{"compound": "NaNbSe₂", "space_group": "#187", "method": "DFT-r2SCAN", "computed direct band gap [eV]": 1.30}
{"compound": "CaMgSi", "space_group": "Pnma", "expt.": "band gap 0.26 eV (photoemission)", "method": "r2SCAN+rVV10", "computed direct band gap [eV]": 0.15}
{"compound": "BaMgBiI", "space_group": "#164", "method": "r2SCAN+rVV10", "computed direct band gap [eV]": 1.68}
{"compound": "Sc₂CICl", "space_group": "#156", "method": "r2SCAN+rVV10", "computed direct band gap [eV]": 1.37}
{"compound": "La2MnH7", "space_group": "R-3m", "method": "DFT-HSE06", "computed direct band gap [eV]": 2.45}
{"compound": "Ag₂CdSnSe₄", "space_group": "#31", "method": "DFT-HSE06", "computed direct band gap [eV]": 0.80}
{"compound": "Rb₂AuGaCl₆", "space_group": "#225", "method": "HSEsol", "computed direct band gap [eV]": 0.55, "mass density [g/cm^3]": 4.25, "energy relative to the most stable decomposition products [meV/atom]": 136}
{"compound": "CuFeCl₄", "space_group": "#20", "method": "r2SCAN+U+rVV10", "computed direct band gap [eV]": 0.76}